Simulation summary

rhombohedral perovskite lanthanum aluminum oxide, +1% uniaxial deformation along [0001] by HSE06+D3(BJ) -> calculated band gap 5.50 eV [expt.: unstrained LaAlO3 (perovskite, R-3c): band gap = 5.6 eV]
SrAl2SnO6 (space group P-3m1, no. 164) by HSE06@PBE -> calculated smallest direct gap 2.628 eV
InGa2As3 (space group Imm2, no. 44), at 0.5 GPa by LDA -> volume 24.0 Å³ per atom
LaCeH6 (space group R-3m, no. 166), +3% (11-20) biaxial strain by PBE (remark: doubtful) -> density of states within about 0.2 eV of the Fermi level 0.890 states/eV per atom
LaLuAl2O6 (space group I-42m, no. 121) by PBE -> formation energy -3.25 eV per atom
Hf2ZrTiSe8 (space group P-3m1), +1.2% biaxial strain in the (0001) plane by r2SCAN+D3(BJ) -> energy relative to the unstrained cell 2.952 meV/atom, mean in-plane stress, positive in tension 1.671 GPa
Co2Cu (space group I4/mmm) by r2SCAN -> density of states within about 0.2 eV of the Fermi level 0.749 states/eV per atom, mean Fermi velocity 4.237 10⁵ m/s, spin polarisation near the Fermi level -62.52 %, largest spin moment on one atom 1.822 μB
FeCoNi (space group P3m1), +2.4% shear strain between [0001] and [1-100] by r2SCAN -> density of states within about 0.2 eV of the Fermi level 0.914 states/eV per atom, mean Fermi velocity 3.196 10⁵ m/s, spin polarisation near the Fermi level -70.34 %, largest spin moment on one atom 2.892 μB
Ce (elemental cerium) (space group Fm-3m, no. 225), initially FCC by PBEsol (remark: doubtful) -> density of states within about 0.4 eV of the Fermi level 2.987 states/eV per atom
ordered PdGe0.25Si0.75 (space group R3, no. 146) by r2SCAN -> density of states within about 0.2 eV of the Fermi level 0.268 states/eV per atom
Hf5AlSiC3 (space group R3m, no. 160) by SevenNet-0 (machine-learned potential) -> shear modulus (Hill average) 71.04 GPa, Young's modulus (Hill average) 185.6 GPa, elastic constant C11 247.7 GPa, elastic constant C12 104.2 GPa, elastic constant C13 121.0 GPa, elastic constant C33 251.2 GPa
MnS (manganese monosulfide) (space group P63/mmc, no. 194) by PBEsol -> density of states within about 0.2 eV of the Fermi level 0.382 states/eV per atom, mean Fermi velocity 2.567 10⁵ m/s, shear modulus (Hill average) 67.99 GPa, Young's modulus (Hill average) 137.7 GPa, largest spin moment on one atom 2.837 μB, Poisson's ratio (Hill average) 0.012 [expt.: MnS (α, Fm-3m): ordered moment = 5 μB (for Mn, low temperature, neutron diffraction)]
BeZnO2 (space group P3m1, no. 156) by HSE06 -> calculated smallest direct gap 3.789 eV
rhombohedral elemental bismuth (space group R-3m, no. 166), +1.5% uniaxial deformation along [1-100] by PW91 -> volume 37.4 Å³ per atom [expt.: unstrained Bi (R-3m): volume = 34.99 Å³/atom (4 K, diffraction)]
GePbCSn (space group R3m) by rev-vdW-DF2 -> density of states within about 0.2 eV of the Fermi level 0.211 states/eV per atom, mean Fermi velocity 4.943 10⁵ m/s
NbSiC2 (space group P3m1, no. 156) by PBEsol -> volume 12.1 Å³ per atom